Calculated properties

According to r2SCAN+rVV10, α-plumbous oxide (P4/nmm, #129) ([001] axis strained uniaxially by +3%) (remark: doubtful: the pseudopotential, basis or grid may have caused an error) has a strain energy per atom of 0.461 meV per atom and a σ (uniaxial, tension positive) of 0.510 GPa.
At the SevenNet-0 (machine-learned potential) level, GaHgRbF6 (P312, #149) (remark: without LO-TO splitting) shows an ω_max(Γ) of 464 cm-1.
According to DFT (PBEsol), Al4GaAs4Sb (I-4m2, #119) has a speed of sound (shear waves, polycrystal) of 2.994 km/s and a θD from the mean sound velocity of 343.3 K.
At the MS2 level, ZrAl2O5 (Cmcm, #63) (-0.5% isotropic strain within the (001) plane) shows a calculated bandgap of 5.20 eV.
According to PET-MAD-S 1.6 (machine-learned potential), CuFr5O2Te (P4/mmm, #123) (-3% isotropic strain within the (110) plane) (remark: without LO-TO splitting) has an ω_max(Γ) of 667 cm-1.
At the HSE06 hybrid DFT level, MgScTi (P3m1) shows a calculated bandgap of 0.00 eV.
At the DFT (PBEsol) level, PdPt3 (Pm-3m, #221) (cell parameters taken from Pt3Ag) (remark: doubtful) shows a mean Fermi velocity ⟨vF⟩ of 2.832 10⁵ m/s.
According to DFT (PBEsol), RuOsSrO6 (P312, #149) has an atomic volume of 13.6 Å³ per atom.
According to AFQMC, AlInN2 (P-4m2) has an E_coh per atom of 4.739 eV atom⁻¹.
According to DFT (PBEsol), Al4NiRhRu2 (Pmm2, #25) ([100] axis strained uniaxially by -2%) has an electron-phonon resistivity at 300 K of 5.3 uOhm cm.
Experimentally, TiCoSb (F-43m) has a thermal conductivity of 25 W/(m K) (half-Heusler, 323 K, undoped). According to DFT (PBEsol), half-Heusler titanium cobalt antimonide (F-43m, #216) has a frequency of the lowest Γ-point optical mode (negative values denote imaginary frequencies) of 238.3 cm-1, a direction-averaged lattice contribution to the thermal conductivity at 300 K of 24.55 W/mK and an average lattice thermal conductivity of the isotopically pure crystal at 300 K of 25.11 W/mK.
At the DFT (PBEsol) level, Sr2KRbSb2 (P4mm, #99) shows an atomic volume of 43.5 Å³ per atom.
According to r2SCAN+rVV10, HgGeTe (P3m1, #156) (remark: doubtful: two programs disagree under rVV10) has a unit-cell edge length c of 5.413 Å.
At the r2SCAN meta-GGA level, MgTi2Rh3 (P4/mmm) shows a unit-cell parameter a of 3.106 Å, a unit-cell edge length c of 9.212 Å, a crystallographic density Dx of 8.011 g/cc and a mean NN distance of 2.639 Å.
In the lab, unstrained SiC (3C (zinc blende), F-43m) shows a highest zone-centre phonon of 797.5 cm⁻¹ (292 K, FTIR reflectance). At the DFT (PBEsol) level, 4H-carborundum (-1% isotropic strain within the (11-20) plane) (remark: without LO-TO splitting) shows an ω_max(Γ) of 928 cm-1.
At the r2SCAN meta-GGA level, Mg4BaGe3 (P4/mmm, #123) (remark: without LO-TO splitting) shows an ω_max(Γ) of 314 cm-1.
At the revTPSS level, nickel diphosphide (NiP2) (Pnnm, #58) (cell parameters taken from NiAs2) shows an electronic density of states near the Fermi level (within about 0.2 eV) of 0.414 states/eV per atom.
As measured, YNbO4 (C2/c) at ambient pressure has a volume of 12.22 Å³/atom (diffraction). At the r2SCAN meta-GGA level, yttrium orthoniobate (YNbO4) (P2/c, #13) (under 5 GPa pressure) shows an atomic volume of 11.9 Å³ per atom.
According to HSE06 hybrid DFT, rutile ruthenia ([100] axis strained uniaxially by +1%) has an electronic density of states near the Fermi level (within about 0.2 eV) of 0.183 states/eV per atom, a strain energy per atom of 0.450 meV per atom and a σ (uniaxial, tension positive) of 1.432 GPa.
According to r2SCAN meta-GGA, Cd2Na2Cs2Te3Se (C2, #5) has an atomic volume of 35.5 Å³ per atom.
According to HSE06 hybrid DFT, IrCdRbBr6 (P312, #149) has a formation energy per atom of -1.03 eV atom⁻¹.
At the MACE-MPA-0 (machine-learned potential) level, MgZnO2 (I-42d) shows a formation energy per atom of -2.17 eV atom⁻¹.
At the DFT (PBEsol) level, InNiCoMn (F-43m, #216) shows a θD from the mean sound velocity of 392.7 K.
Measurements on AuRbO2 (Cmcm) find a volume of 20.89 Å³/atom (diffraction). At the r2SCAN+D3(BJ)-ATM level, AuRbO2 (Cmcm, #63) shows an atomic volume of 21.0 Å³ per atom.
According to PET-OMAD-S (machine-learned potential), BiYK2S4 (P2/m, #10) ([100] axis strained uniaxially by +0.75%) has a frequency of the lowest Γ-point optical mode (negative values denote imaginary frequencies) of 59.96 cm-1.
According to r2SCAN+SOC, rutile VO2 (P42/mnm) (at 5 GPa) has an electronic density of states near the Fermi level (within about 0.2 eV) of 0.438 states/eV per atom, a largest local spin magnetic moment μ_spin of 1.107 μB and a maximum absolute local orbital moment of 0.021 μB.
At the HSE06+D3 level, SiH3I (Cmc21, #36) (under 4 GPa pressure) shows a calculated direct gap Eg,dir of 5.109 eV.
At the DFT (PBEsol) level, TaHfVC3 (Imm2, #44) shows an atomic volume of 10.7 Å³ per atom.
In experiments on unstrained Li2O (Fm-3m), the electronic permittivity is 2.68 (infrared reflectivity). In experiments on unstrained Li2O (antifluorite (C1), Fm-3m), the refractive index is 1.644 (at 589 nm). At the r2SCAN+D3(BJ) level, α-dilithium oxide (+4.5% [001]/[110] shear strain) shows a frequency of the lowest Γ-point optical mode (negative values denote imaginary frequencies) of 447.1 cm-1, an ε∞ (isotropic average) of 2.733 and a n∞ (orientational average) of 1.653.
According to DFT (PBEsol), Ag2AlBS4 (I-4) (+0.75% biaxial strain in the (001) plane) (remark: without LO-TO splitting) has an ω_max(Γ) of 613 cm-1.
At the PET-OMat-S (machine-learned potential) level, GaHg2CuTe4 (I-42m, #121) shows a formation energy per atom of -0.21 eV atom⁻¹.
According to DFT (PBEsol), RhAgSe2 (R3m, #160) has a formation energy per atom of -0.20 eV atom⁻¹.